Calculated properties

CrC16S7F48 in No. 8; HSE06; theoretical electronic band gap 3.90 eV
Ca9Y2O12 in No. 12; r2SCANh; theoretical electronic band gap 5.03 eV
Ni8Zn3Si13 in No. 148; r²SCAN; theoretical electronic band gap 0.00 eV
Y2O(SeO3)2 in I4/m; r²SCAN; theoretical electronic band gap 4.37 eV
LaBS3 in Pna21; HSE06; theoretical electronic band gap 3.47 eV [experiment: band gap 2.9 eV (powder, diffuse reflectance)]
Ba3Ag(PF6)8 in No. 42; r²SCAN; theoretical electronic band gap 0.89 eV
BeGeAs2 in I-42d; G0W0 with spin-orbit coupling; theoretical electronic band gap 1.43 eV
Cs2Ni3C14Bi4 in No. 175; HSE06; theoretical electronic band gap 0.00 eV